Relaxed structures from a DFT study of Er on Si's site in ZrSiO4 (I41/amd)

They can include metastable forms and reference structures, such as a clean host or a free molecule. Learned potentials proposed many of the starting structures, and made any amorphous part.

A periodic cell (ErO168Si41Zr42, charge +3), relaxed in r2SCAN with forces of up to 0.13 eV/Å left:
252
Lattice="-13.2452 0 5.988 -6.6226 -13.2452 0 3.3113 3.3113 14.9701" pbc="T T T"
O -4.589 -8.404 0.37
Si -3.309 -4.954 0.74
O -7.227 -10.459 0.972
O -9.964 -12.802 1.816
O -3.333 -6.185 1.809
O -3.29 -3.744 1.82
O -7.386 -11.776 1.922
Er -5.457 -10.515 2.154
Zr -3.319 -1.652 2.237
Si -6.615 -4.885 2.255
O -5.456 -8.344 2.622
O -7.861 -8.206 2.629
O -1.182 -1.589 2.624
O -5.397 -1.635 2.671
O -7.822 -11.494 3.184
O -12.048 -11.58 3.322
O -7.834 -4.944 3.315
O -5.391 -4.943 3.312
Zr -10.006 -11.589 3.705
Si -6.681 -8.238 3.741
Zr -9.931 -4.968 3.746
Si -6.617 -1.642 3.744
Zr -3.307 -4.944 3.754
O -9.93 -9.501 4.119
O -3.315 -7.077 4.149
O -3.284 -2.861 4.149
O -3.289 -0.43 4.148
O -9.944 -7.066 4.156
O -9.932 -2.863 4.171
O -6.578 -9.561 4.67
O -13.269 -9.529 4.813
O -13.252 -7.1 4.817
O -6.611 -7.057 4.814
O -6.608 -2.867 4.811
O -0.045 -0.452 4.845
O -6.622 -0.424 4.818
Si -9.92 -8.295 5.214
Zr -13.239 -5.027 5.217
Zr -6.619 -4.948 5.244
Si -3.292 -1.646 5.231
Zr -13.239 -11.609 5.258
Zr -6.471 -11.648 5.274
Si -9.934 -1.652 5.252
O -8.661 -11.588 5.538
O -15.455 -11.614 5.612
O -11.128 -11.589 5.646
O -2.092 -4.965 5.648
O -11.157 -4.981 5.665
O -8.712 -4.975 5.652
O -4.524 -4.963 5.65
O -18.077 -11.613 6.17
O -15.37 -8.307 6.326
O -11.138 -8.318 6.289
O -8.681 -8.305 6.264
O -4.535 -8.3 6.305
O -11.152 -1.66 6.335
O -8.706 -1.672 6.313
O -2.077 -1.674 6.306
O -4.52 -1.646 6.293
Si -9.85 -11.597 6.669
Zr -13.217 -8.316 6.715
Zr -6.607 -8.283 6.748
Si -9.929 -4.991 6.728
Si -3.306 -4.966 6.728
Zr -6.606 -1.667 6.737
Si -16.538 -11.696 6.786
Zr -13.227 -1.847 6.769
O -6.567 -10.375 7.144
O -13.247 -6.241 7.149
O -13.262 -10.397 7.152
O -6.615 -6.196 7.153
O -13.242 -3.818 7.167
O -6.615 -3.759 7.15
O -6.631 0.433 7.152
O 0.06 0.429 7.173
O -9.849 -10.383 7.754
O -9.92 -6.22 7.786
O -3.306 -6.189 7.792
O -9.938 -3.775 7.804
O -3.309 -3.746 7.801
O -3.227 0.433 7.75
O -16.54 -10.424 7.851
O -9.794 0.372 7.87
Si -13.198 -11.606 8.24
Zr -9.909 -8.305 8.208
Zr -3.293 -8.275 8.227
Zr -16.438 -8.199 8.247
Si -13.243 -5.049 8.243
Si -6.619 -4.977 8.227
Zr -3.291 -1.65 8.216
Si 0.065 1.659 8.237
Zr -9.889 -1.707 8.255
O -12.004 -8.315 8.634
O -7.819 -8.29 8.633
O -12.025 -1.602 8.634
O -5.381 -1.643 8.646
O -14.43 -8.299 8.658
O -5.382 -8.28 8.66
O -7.812 -1.69 8.657
O -1.2 -1.668 8.658
O -14.387 -11.594 9.345
O -11.954 -11.603 9.272
O -14.472 -5.012 9.293
O -12.02 -5.014 9.295
O -7.841 -4.975 9.296
O -5.401 -4.975 9.298
O -1.162 1.653 9.295
O 1.276 1.664 9.323
O -18.444 -11.867 9.586
Si -13.198 -8.301 9.732
Si -6.61 -8.284 9.721
Zr -9.929 -5.008 9.722
Zr -3.317 -4.949 9.712
Si -6.592 -1.662 9.731
Si 0.015 -1.666 9.738
Si -13.234 -1.635 9.731
Zr -3.247 1.647 9.685
Zr -16.401 -11.719 9.922
O -16.605 -9.52 10.125
O -9.92 -9.516 10.123
O -9.935 -7.084 10.129
O -3.265 -7.039 10.143
O -3.287 -0.429 10.126
O -9.945 -2.927 10.159
O -3.304 -2.869 10.153
O -9.837 -0.518 10.206
O -13.215 -9.518 10.799
O -6.616 -9.502 10.795
O -13.231 -7.074 10.789
O -6.632 -7.065 10.792
O -13.233 -2.887 10.761
O -6.595 -2.881 10.8
O -6.604 -0.442 10.806
O 0.029 -0.448 10.812
Si -16.569 -8.307 11.215
Si -9.948 -8.3 11.2
Si -3.272 -8.253 11.202
Zr -13.238 -4.978 11.222
Zr -6.633 -4.971 11.214
Si -3.299 -1.638 11.21
Zr -6.527 1.643 11.245
Zr 0.031 1.641 11.231
Si -9.912 -1.738 11.264
O -11.157 -4.985 11.641
O -8.718 -4.989 11.646
O -4.542 -4.962 11.646
O -4.48 1.664 11.635
O -2.051 1.659 11.63
O -15.244 -11.617 11.736
O -2.1 -4.961 11.656
O 2.117 1.712 11.72
O -17.673 -11.597 11.805
O -15.339 -8.311 12.273
O -11.161 -8.294 12.277
O -8.733 -8.288 12.276
O -4.524 -8.245 12.251
O -11.144 -1.676 12.313
O -8.698 -1.721 12.333
O -4.515 -1.62 12.291
O -2.084 -1.63 12.291
Zr -13.244 -8.29 12.71
Zr -6.683 -8.304 12.685
Si -9.941 -4.976 12.715
Si -3.327 -4.931 12.705
Zr -13.236 -1.677 12.737
Zr -6.612 -1.661 12.728
Zr 0.003 -1.673 12.731
Si -3.263 1.687 12.704
Si -9.824 1.644 12.838
O -6.642 -10.395 13.126
O -13.256 -6.196 13.138
O -13.247 -3.76 13.133
O -6.649 -3.754 13.126
O -13.209 -10.378 13.163
O -6.625 -6.209 13.154
O -6.574 0.427 13.168
O 0.028 0.413 13.159
O -9.907 -10.35 13.784
O -9.948 -6.193 13.788
O -3.34 -6.13 13.822
O -9.945 -3.761 13.795
O -3.328 -3.693 13.772
O -3.278 0.474 13.784
O -16.459 -10.369 13.873
O -9.84 0.415 13.879
Zr -3.439 -8.23 14.069
Zr -9.949 -8.268 14.2
Si -13.257 -4.977 14.212
Si -6.677 -4.968 14.194
Zr -9.918 -1.672 14.249
Zr -3.304 -1.561 14.185
Si -6.592 1.649 14.239
Si 0.02 1.646 14.216
O -5.47 -8.438 14.548
O -14.457 -8.277 14.627
O -12.021 -8.279 14.63
O -7.875 -8.277 14.623
O -1.222 -1.644 14.646
O -12.009 -1.675 14.659
O -7.824 -1.662 14.657
O -5.379 -1.663 14.654
O -14.471 -4.965 15.292
O -12.043 -4.971 15.291
O -7.874 -4.969 15.287
O -5.45 -4.9 15.264
O -7.802 1.645 15.333
O -5.373 1.658 15.308
O -1.195 1.657 15.297
O 1.246 1.66 15.294
Zr -3.439 -4.729 15.644
Si -13.24 -8.28 15.691
Si -6.649 -8.299 15.678
Zr -9.967 -4.97 15.704
Si -6.606 -1.655 15.723
Zr -3.297 1.697 15.712
Zr -9.893 1.655 15.784
O -9.932 -9.485 16.139
O -9.948 -7.048 16.139
O -9.93 -2.886 16.15
O -3.29 -2.794 16.136
O -3.303 -0.379 16.139
O -16.508 -9.486 16.161
O -9.925 -0.435 16.195
O -6.631 -7.061 16.734
O -13.232 -9.492 16.781
O -13.241 -7.066 16.775
O -13.245 -2.884 16.809
O -6.616 -2.874 16.798
O -6.609 -0.438 16.803
Si -9.938 -8.266 17.199
Zr -13.267 -4.963 17.212
Zr -6.682 -4.96 17.199
Si -9.929 -1.674 17.23
Zr -6.607 1.643 17.228
O -8.743 -4.987 17.637
O -11.191 -4.989 17.651
O -8.698 1.709 17.71
O -4.531 1.684 17.655
O -15.337 -8.254 18.337
O -11.149 -8.279 18.282
O -11.146 -1.697 18.307
O -8.711 -1.686 18.304
Zr -13.189 -8.29 18.623
Si -9.963 -4.999 18.705
Si -9.916 1.692 18.787
O -13.309 -6.248 19.16
O -13.3 -3.788 19.175
O -6.662 2.91 19.176
O -9.917 0.424 19.81
O -9.926 2.888 19.94
Si -13.299 -5.024 20.23
O -12.016 -1.675 20.64

A periodic cell (ErO168Si41Zr42, atomic moments summing to 1 μB), relaxed in r2SCAN:
252
Lattice="-13.2452 0 5.988 -6.6226 -13.2452 0 3.3113 3.3113 14.9701" pbc="T T T"
O -4.522 -8.264 0.321
Si -3.306 -4.963 0.743
O -6.863 -12.957 0.845
O -6.628 -10.312 0.956
O -9.881 -12.815 1.801
O -3.308 -6.185 1.816
O -3.315 -3.75 1.821
Si -6.618 -4.977 2.239
Zr -3.295 -1.651 2.234
Er -6.131 -11.771 2.272
O -5.39 -8.376 2.7
O -7.839 -8.284 2.657
O -5.391 -1.657 2.668
O -1.227 -1.677 2.665
O -12.012 -11.594 3.311
O -7.838 -4.969 3.314
O -5.399 -4.964 3.314
O -7.796 -11.597 3.501
Zr -9.842 -11.587 3.749
Si -6.634 -8.294 3.745
Zr -9.928 -4.973 3.734
Zr -3.313 -4.955 3.736
Si -6.611 -1.659 3.738
O -9.925 -9.494 4.174
O -9.928 -7.057 4.165
O -3.321 -7.052 4.164
O -9.914 -2.877 4.165
O -3.31 -2.874 4.166
O -3.304 -0.436 4.167
O -13.252 -9.505 4.808
O -13.243 -7.072 4.808
O -6.609 -7.049 4.795
O -6.619 -2.875 4.813
O -6.622 -0.441 4.81
O -0.015 -0.429 4.837
O -6.694 -9.462 4.879
Zr -13.226 -11.593 5.209
Si -9.932 -8.273 5.241
Zr -13.239 -4.993 5.235
Zr -6.622 -4.968 5.226
Si -9.929 -1.653 5.23
Si -3.305 -1.654 5.237
Zr -6.738 -11.568 5.371
O -17.8 -11.609 5.674
O -15.328 -11.608 5.684
O -11.178 -11.589 5.673
O -8.775 -11.578 5.738
O -11.15 -4.973 5.657
O -8.713 -4.961 5.665
O -4.531 -4.958 5.657
O -2.088 -4.96 5.657
O -15.336 -8.297 6.31
O -11.155 -8.274 6.311
O -8.725 -8.252 6.33
O -4.517 -8.312 6.3
O -11.147 -1.669 6.302
O -4.524 -1.654 6.311
O -2.088 -1.663 6.314
O -8.72 -1.616 6.32
Zr -13.268 -1.684 6.629
Si -16.562 -11.579 6.712
Zr -13.241 -8.285 6.728
Zr -6.626 -8.262 6.737
Si -9.936 -4.964 6.732
Si -3.31 -4.961 6.725
Zr -6.612 -1.656 6.728
Si -9.998 -11.584 6.778
O -6.623 -6.177 7.147
O -13.192 -10.368 7.152
O -6.685 -10.351 7.226
O -13.246 -6.205 7.159
O -13.227 -3.769 7.159
O -6.632 -3.737 7.154
O -6.564 0.431 7.15
O -0.094 0.42 7.225
O -16.601 -10.38 7.82
O -9.962 -10.361 7.84
O -9.939 -6.173 7.815
O -3.314 -6.182 7.794
O -9.947 -3.737 7.803
O -3.312 -3.745 7.801
O -3.337 0.437 7.838
O -10.088 0.481 7.839
Si -13.132 -11.592 8.203
Zr -16.56 -8.253 8.234
Zr -9.933 -8.269 8.239
Zr -3.303 -8.271 8.23
Si -13.244 -4.982 8.228
Si -6.63 -4.959 8.221
Zr -9.939 -1.666 8.23
Zr -3.308 -1.652 8.239
Si -0.004 1.656 8.27
O -14.459 -8.288 8.646
O -12.044 -1.466 8.646
O -12.022 -8.277 8.662
O -7.844 -8.257 8.662
O -5.397 -8.275 8.651
O -5.405 -1.655 8.654
O -1.218 -1.681 8.659
O -7.849 -1.625 8.651
O -14.348 -11.597 9.273
O -11.96 -11.586 9.318
O -14.464 -4.977 9.301
O -12.026 -4.979 9.303
O -7.85 -4.955 9.294
O -5.409 -4.964 9.287
O 1.248 1.646 9.288
O -1.204 1.66 9.355
Zr -16.32 -11.569 9.726
Si -13.245 -8.283 9.727
Si -6.618 -8.276 9.724
Zr -9.939 -4.965 9.733
Zr -3.311 -4.955 9.708
Si 0.006 -1.662 9.724
Si -13.26 -1.633 9.727
Si -6.625 -1.642 9.723
Zr -3.271 1.66 9.757
O -18.324 -11.407 10.007
O -3.306 -7.053 10.131
O -9.968 -2.85 10.138
O -3.312 -2.865 10.14
O -16.427 -9.489 10.168
O -9.921 -9.492 10.168
O -9.935 -7.051 10.159
O -9.87 -0.409 10.165
O -3.297 -0.43 10.166
O -13.241 -9.506 10.799
O -6.618 -9.5 10.793
O -13.25 -7.064 10.8
O -6.626 -7.052 10.79
O -13.21 -2.872 10.775
O -6.634 -2.864 10.791
O -6.614 -0.42 10.797
O 0.005 -0.442 10.794
Si -16.53 -8.269 11.229
Si -9.933 -8.27 11.232
Si -3.305 -8.275 11.202
Zr -13.243 -4.965 11.215
Zr -6.624 -4.961 11.211
Si -3.305 -1.656 11.227
Si -9.924 -1.638 11.227
Zr -6.546 1.659 11.243
Zr 0.021 1.651 11.233
O -15.337 -11.578 11.648
O -11.155 -4.968 11.646
O -8.721 -4.955 11.638
O -4.535 -4.92 11.603
O -2.085 -4.928 11.606
O -4.504 1.657 11.668
O -2.072 1.658 11.672
O -17.896 -11.737 11.999
O -4.546 -8.272 12.248
O -11.155 -8.277 12.298
O -8.716 -8.272 12.305
O -15.323 -8.245 12.314
O -8.704 -1.669 12.297
O -4.53 -1.653 12.292
O -2.084 -1.665 12.295
O -11.14 -1.628 12.304
Zr -13.237 -8.267 12.728
Zr -6.634 -8.272 12.71
Si -9.934 -4.972 12.717
Si -3.312 -4.931 12.67
Zr -13.238 -1.657 12.721
Zr -6.614 -1.663 12.721
Zr 0.005 -1.666 12.715
Si -3.285 1.653 12.744
Si -9.861 1.641 12.79
O -13.222 -10.371 13.142
O -6.608 -10.379 13.14
O -13.234 -6.182 13.137
O -6.641 -6.175 13.12
O -13.236 -3.745 13.132
O -6.628 -3.743 13.133
O -6.607 0.441 13.14
O -0.014 0.425 13.129
O -3.324 -6.171 13.684
O -16.473 -10.367 13.819
O -9.925 -10.368 13.803
O -9.933 -6.192 13.787
O -9.933 -3.755 13.79
O -3.308 -3.731 13.763
O -9.81 0.42 13.843
O -3.297 0.429 13.803
Zr -3.371 -8.278 14.147
Zr -9.93 -8.282 14.227
Si -13.237 -4.963 14.208
Si -6.634 -4.966 14.204
Zr -9.921 -1.682 14.228
Zr -3.302 -1.664 14.227
Si -0.013 1.64 14.205
Si -6.595 1.657 14.219
O -14.456 -8.274 14.645
O -12.02 -8.278 14.642
O -5.453 -8.233 14.57
O -12.02 -1.657 14.638
O -7.83 -1.671 14.642
O -5.396 -1.658 14.639
O -1.21 -1.655 14.638
O -7.856 -8.282 14.663
O -14.46 -4.966 15.272
O -12.021 -4.967 15.284
O -7.848 -4.976 15.282
O -5.415 -4.955 15.269
O 1.204 1.577 15.265
O -7.807 1.662 15.291
O -5.378 1.652 15.289
O -1.226 1.663 15.283
Si -13.237 -8.279 15.714
Si -6.609 -8.275 15.711
Zr -9.93 -4.983 15.714
Zr -3.322 -5.013 15.654
Si -6.611 -1.666 15.715
Zr -9.901 1.638 15.725
Zr -3.298 1.652 15.724
O -16.546 -9.505 16.135
O -9.938 -9.503 16.145
O -9.938 -7.065 16.14
O -9.929 -2.898 16.137
O -3.294 -2.879 16.138
O -9.93 -0.467 16.137
O -3.306 -0.437 16.144
O -13.234 -9.5 16.785
O -13.236 -7.059 16.785
O -6.585 -7.06 16.789
O -13.232 -2.881 16.784
O -6.613 -2.884 16.787
O -6.608 -0.444 16.785
Si -9.922 -8.284 17.218
Zr -13.241 -4.968 17.203
Zr -6.609 -4.977 17.209
Si -9.929 -1.681 17.213
Zr -6.598 1.645 17.202
O -11.15 -4.976 17.632
O -8.708 -4.979 17.635
O -11.139 1.59 17.594
O -8.688 1.575 17.587
O -4.518 1.65 17.637
O -15.326 -8.266 18.252
O -11.154 -8.281 18.284
O -11.15 -1.682 18.283
O -8.707 -1.681 18.281
Si -9.91 1.598 18.649
Zr -13.252 -8.284 18.695
Si -9.93 -4.979 18.703
O -13.252 -6.198 19.136
O -13.237 -3.757 19.127
O -6.625 2.873 19.122
O -9.892 2.849 19.632
O -9.925 0.394 19.741
Si -13.243 -4.973 20.204
O -12.019 -1.662 20.631

A periodic cell (ErO168Si41Zr42, charge +2, atomic moments summing to 0.8 μB), relaxed in r2SCAN with forces of up to 0.10 eV/Å left:
252
Lattice="-13.2452 0 5.988 -6.6226 -13.2452 0 3.3113 3.3113 14.9701" pbc="T T T"
O -4.565 -8.339 0.336
Si -3.318 -4.961 0.746
O -10.005 -12.804 1.828
O -3.337 -6.192 1.813
O -3.313 -3.752 1.827
O -7.284 -12.344 2.059
Er -5.623 -10.645 2.195
Si -6.623 -4.928 2.245
Zr -3.331 -1.659 2.25
O -5.448 -8.427 2.619
O -7.874 -8.197 2.631
O -1.21 -1.685 2.666
O -5.409 -1.64 2.681
O -7.773 -11.804 3.182
O -12.049 -11.578 3.336
O -7.838 -4.959 3.321
O -5.404 -4.959 3.316
Zr -10.003 -11.597 3.716
Si -6.68 -8.271 3.716
Zr -3.317 -4.957 3.748
Zr -9.935 -4.962 3.754
Si -6.627 -1.644 3.754
O -9.916 -9.505 4.133
O -9.948 -7.061 4.163
O -3.34 -7.08 4.152
O -9.943 -2.852 4.186
O -3.312 -2.873 4.165
O -3.303 -0.439 4.157
O -6.621 -9.619 4.629
O -13.263 -9.515 4.818
O -13.25 -7.082 4.822
O -6.593 -7.097 4.809
O -6.619 -2.87 4.817
O -6.631 -0.423 4.827
O -0.072 -0.484 4.877
Si -9.921 -8.292 5.219
Zr -13.245 -4.996 5.228
Zr -6.626 -4.962 5.23
Si -3.305 -1.654 5.24
Zr -6.466 -11.674 5.308
Zr -13.253 -11.597 5.267
Si -9.947 -1.639 5.266
O -8.671 -11.59 5.55
O -15.471 -11.574 5.642
O -2.096 -4.97 5.648
O -11.137 -11.585 5.654
O -11.16 -4.968 5.672
O -8.717 -4.973 5.658
O -4.534 -4.968 5.651
O -18.081 -11.63 6.163
O -15.361 -8.316 6.324
O -11.139 -8.311 6.296
O -8.685 -8.296 6.274
O -4.539 -8.31 6.317
O -8.716 -1.661 6.324
O -2.088 -1.68 6.314
O -4.531 -1.638 6.303
O -11.16 -1.645 6.354
Si -9.859 -11.586 6.677
Zr -13.228 -8.299 6.722
Si -9.934 -4.979 6.735
Si -3.313 -4.961 6.722
Zr -6.619 -1.664 6.741
Si -16.568 -11.672 6.808
Zr -6.612 -8.282 6.751
Zr -13.249 -1.794 6.782
O -6.632 -6.196 7.143
O -6.629 -3.756 7.141
O -13.264 -10.387 7.157
O -6.579 -10.367 7.16
O -13.25 -6.221 7.153
O -13.242 -3.793 7.167
O -6.638 0.442 7.158
O 0.058 0.432 7.2
O -9.857 -10.372 7.761
O -9.928 -6.209 7.791
O -3.315 -6.179 7.792
O -9.941 -3.763 7.812
O -3.316 -3.735 7.787
O -3.233 0.446 7.76
O -16.639 -10.417 7.887
O -9.804 0.389 7.885
Si -13.207 -11.596 8.246
Zr -9.918 -8.293 8.213
Zr -16.493 -8.231 8.242
Si -13.25 -5.024 8.242
Si -6.634 -4.974 8.215
Zr -3.299 -1.632 8.218
Si -6.56 -11.575 8.256
Zr -3.295 -8.259 8.253
Zr -9.903 -1.687 8.268
O -12.017 -8.309 8.639
O -7.826 -8.281 8.642
O -5.391 -1.626 8.646
O -14.451 -8.299 8.658
O -5.389 -8.267 8.667
O -7.82 -1.679 8.655
O -1.203 -1.652 8.663
O -12.041 -1.588 8.655
O -14.395 -11.581 9.349
O -11.961 -11.59 9.278
O -14.478 -5.002 9.294
O -12.027 -5.004 9.297
O -7.851 -4.969 9.291
O -5.412 -4.969 9.274
O -1.167 1.67 9.311
O 1.274 1.685 9.34
O -18.432 -11.935 9.677
Zr -9.876 -11.58 9.695
Si -13.222 -8.301 9.729
Si -6.616 -8.27 9.731
Zr -9.937 -4.996 9.727
Zr -3.319 -4.92 9.68
Si -6.602 -1.644 9.73
Si 0.013 -1.643 9.742
Si -13.247 -1.66 9.751
Zr -16.417 -11.692 9.945
O -9.921 -9.501 10.132
O -9.938 -7.074 10.136
O -3.314 -2.828 10.127
O -3.294 -0.401 10.131
O -16.57 -9.521 10.163
O -3.269 -7.007 10.163
O -9.952 -2.916 10.171
O -9.816 -0.507 10.218
O -13.226 -9.513 10.807
O -6.62 -9.485 10.81
O -13.24 -7.074 10.787
O -6.637 -7.047 10.794
O -13.216 -2.905 10.784
O -6.611 -2.863 10.793
O -6.61 -0.426 10.807
O 0.026 -0.423 10.815
Si -16.567 -8.297 11.231
Si -9.943 -8.287 11.212
Si -3.282 -8.22 11.237
Zr -13.241 -4.984 11.222
Zr -6.638 -4.952 11.199
Si -3.305 -1.614 11.21
Si -9.91 -1.724 11.274
Zr -6.535 1.653 11.251
Zr 0.029 1.664 11.25
O -11.159 -4.982 11.646
O -8.725 -4.978 11.646
O -4.547 -4.862 11.578
O -2.085 -4.835 11.573
O -4.486 1.678 11.646
O -2.057 1.673 11.645
O 2.111 1.75 11.741
O -15.242 -11.605 11.756
O -17.673 -11.563 11.856
O -15.341 -8.278 12.294
O -11.159 -8.288 12.285
O -8.726 -8.274 12.287
O -4.537 -8.21 12.275
O -11.143 -1.658 12.323
O -8.699 -1.708 12.347
O -4.523 -1.603 12.286
O -2.085 -1.61 12.284
Si -3.314 -4.829 12.611
Zr -13.245 -8.285 12.716
Zr -6.663 -8.279 12.707
Si -9.943 -4.967 12.722
Zr -13.24 -1.681 12.748
Zr -0.002 -1.655 12.733
Zr -6.613 -1.646 12.731
Si -3.27 1.692 12.718
Si -9.813 1.664 12.867
O -13.24 -6.195 13.136
O -6.616 -6.179 13.143
O -13.239 -3.758 13.136
O -6.68 -3.733 13.11
O -13.214 -10.368 13.175
O -6.649 -10.371 13.153
O -6.581 0.44 13.179
O 0.027 0.435 13.168
O -3.288 -6.071 13.619
O -3.33 -3.648 13.727
O -9.908 -10.343 13.797
O -9.949 -6.186 13.794
O -9.945 -3.751 13.801
O -3.289 0.478 13.795
O -16.437 -10.349 13.905
O -9.832 0.432 13.903
Zr -3.44 -8.083 14.143
Zr -9.941 -8.261 14.213
Si -13.244 -4.976 14.208
Si -6.69 -4.94 14.186
Zr -3.309 -1.57 14.209
Si 0.008 1.661 14.232
Zr -9.918 -1.656 14.259
Si -6.598 1.66 14.252
O -5.456 -8.391 14.595
O -14.455 -8.264 14.639
O -12.018 -8.273 14.638
O -7.866 -8.244 14.645
O -1.221 -1.638 14.641
O -12.01 -1.659 14.664
O -7.83 -1.645 14.668
O -5.391 -1.648 14.656
O -5.473 -4.831 15.245
O -14.465 -4.963 15.268
O -12.034 -4.964 15.292
O -7.882 -4.976 15.285
O -5.378 1.668 15.319
O -1.211 1.652 15.305
O 1.224 1.669 15.32
O -7.804 1.659 15.352
Zr -3.426 -4.831 15.546
Si -13.236 -8.27 15.702
Si -6.639 -8.288 15.707
Zr -9.956 -4.961 15.717
Si -6.611 -1.64 15.733
Zr -3.305 1.69 15.726
O -3.741 -6.863 15.791
Zr -9.895 1.682 15.814
O -3.293 -2.824 16.131
O -16.521 -9.452 16.184
O -9.935 -9.483 16.152
O -9.949 -7.045 16.152
O -9.93 -2.868 16.16
O -9.931 -0.413 16.21
O -3.314 -0.391 16.153
O -13.229 -9.48 16.795
O -13.237 -7.052 16.779
O -6.585 -7.063 16.775
O -13.234 -2.862 16.806
O -6.636 -2.855 16.81
O -6.61 -0.423 16.814
Si -9.943 -8.264 17.214
Zr -13.254 -4.944 17.197
Zr -6.649 -4.946 17.197
Si -9.934 -1.655 17.24
Zr -6.616 1.658 17.246
O -8.726 -4.98 17.644
O -11.173 -4.972 17.651
O -8.707 1.745 17.734
O -4.541 1.687 17.664
O -11.155 -8.271 18.298
O -15.328 -8.236 18.346
O -11.15 -1.673 18.317
O -8.717 -1.663 18.316
Zr -13.213 -8.271 18.641
Si -9.948 -4.983 18.71
Si -9.927 1.752 18.821
O -13.308 -6.217 19.14
O -13.265 -3.763 19.158
O -6.658 2.922 19.189
O -9.929 0.463 19.827
O -9.945 2.931 19.981
Si -13.278 -4.996 20.215
O -12.021 -1.664 20.649
